We ran PET-OMat-S (machine-learned potential) on SnPbSeTe (P4/mmm) (-3% biaxial strain in the (001) plane) and found that its volume is 30.2 Å³/atom.
We ran GGA-PBE on ScYN2 (P3m1) and found that its hole mass (harmonic mean over directions) is 0.447 m_e.
We ran GFN1-xTB (tight binding) on Ti4CN3 (C2/m) (+1.2% biaxial strain in the (001) plane) and found that its volume is 9.5 Å³/atom.
When Ga2InAs3 (P3m1) (+1.6% biaxial strain in the (10-10) plane) is calculated with r²SCAN, the volume is 25.2 Å³/atom.
We ran PET-OMAD-S (machine-learned potential) on PbFCl (F-43m) and found that its volume is 22.9 Å³/atom. Experiment gives PbFCl (P4/nmm) a volume of 20.31 Å³/atom (diffraction).
When a sheet of VSnSe4 (-2% uniaxial strain in its plane, at right angles to a shortest lattice vector) is calculated with GGA-PBE (remark: doubtful), the net magnetic moment is 0.13 μB/atom.
When TiS2 (Fd-3m) (on the lattice of MnS2) is calculated with GGA-PBEsol, the mean distance to the nearest neighbour is 2.382 Å and the mean distance from the Ti site to its 6 nearest neighbours is 2.382 Å.
When a sheet of SnO is calculated with GGA-PBEsol (remark: doubtful: it includes the strain energy of another functional's geometry), the formation energy is -1.25 eV/atom.
We ran PBE+D3(BJ) on MgBrI (P3m1) (-1.6% uniaxial strain along [11-20]) and found that its lowest optical phonon at the zone centre (negative if imaginary) is 78.03 cm⁻¹.
When rhombohedral BiBa2SbO6 (+1.6% biaxial strain in the (10-10) plane, other dimensions held) is calculated with GGA-PBEsol (remark: without LO-TO splitting), the highest zone-center phonon frequency is 626 cm-1.
When HfTa3O8 (P4/mmm) is calculated with rSCAN, the computed band gap is 0.00 eV.
When InCl (Cmcm) is calculated with LDA (remark: without LO-TO splitting), the highest zone-center phonon frequency is 142 cm-1.
When InAgCl4 (C2/m) is calculated with LDA (remark: without LO-TO splitting), the highest zone-center phonon frequency is 293 cm-1.
We ran SevenNet-l3i5+D3(BJ) (machine-learned potential) on ZrTiS4 (P-3m1) and found that its volume is 20.1 Å³/atom.
When Ga3InSe3S (P3m1) (at 4 GPa) is calculated with PBE+D3(BJ) (remark: without LO-TO splitting), the highest zone-center phonon frequency is 334 cm-1.
We ran GGA-PBEsol on a two-dimensional crystal of Sn4Se4TeS3 and found that its computed band gap is 0.64 eV.
When In2GeSiO7 (Cm) is calculated with r²SCAN, the formation energy is -2.17 eV/atom.
We ran r²SCAN on a two-dimensional crystal of Bi2Se2Te and found that its computed band gap is 1.44 eV.
When Ge5Si7 (Cm) is calculated with GFN1-xTB (tight binding), the lowest optical phonon at the zone centre (negative if imaginary) is 57.35 cm⁻¹.
When TaSi3C4 (P3m1) (+1.5% uniaxial strain along [11-20]) is calculated with r²SCAN, the lattice constant a is 3.143 Å, the lattice constant c is 21.10 Å, the density is 5.714 g/cm³, the mean distance to the nearest neighbour is 1.927 Å, the shortest distance from Si to its first shell of neighbours is 1.888 Å and the longest distance from Si to its first shell of neighbours is 1.926 Å.
We ran PET-OMat-S (machine-learned potential) on AgAuPd2 (C2/m) (at 10 GPa) and found that its volume is 15.5 Å³/atom.
When Cd2SeTe (Pmn21) is calculated with Stillinger-Weber (force field), the lowest optical phonon at the zone centre (negative if imaginary) is 59.52 cm⁻¹.
We ran PET-MAD-S 1.6 (machine-learned potential) on Nb3Ta2CN4 (Cm) and found that its bulk modulus is 263 GPa.
We ran r²SCAN on Al2GaInP4 (Pm) (+1.5% uniaxial strain along [010], other dimensions held) and found that its mean electron effective mass is 0.29 m_e.
When In3Co6LiSb3 (P-6m2) is calculated with GGA-PBEsol, the volume is 15.4 Å³/atom.
We ran PBE+D3(BJ) on MgZnO2 (Pmmn) (+2% biaxial strain in the (010) plane) and found that its computed band gap is 2.24 eV. When Mg0.5Zn0.5O (alloy) is measured, the band gap is 4.5 eV (film, metastable solid solution).
When a two-dimensional crystal of ReWNbS6 is calculated with GGA-PBE, the electron affinity is 4.44 eV.
We ran GGA-PBE on Hf5ZrC6 (C2/m) and found that its formation energy is -1.00 eV/atom.
When RuCo4Si10 (I4/mmm) is calculated with PET-OMat-S (machine-learned potential), the volume is 13.3 Å³/atom.
We ran LDA on InTlLi2 (F-43m) and found that its computed band gap is 0.00 eV.
We ran r²SCAN on AgCoErB2 (I-4m2) and found that its density of states within about 0.2 eV of the Fermi level is 1.437 states/eV per atom, its spin polarisation near the Fermi level is -65.05 % and its largest spin moment on one atom is 2.748 μB.
We ran MACE-MPA-0 (machine-learned potential) on layered hexagonal AlN (P6_3/mmc) (started as P63/mmc) and found that its elastic Debye temperature is 927.8 K. As measured, AlN (hexagonal, P63mc) has a Debye temperature of 950 K (from elastic constants, from polycrystalline elastic constants).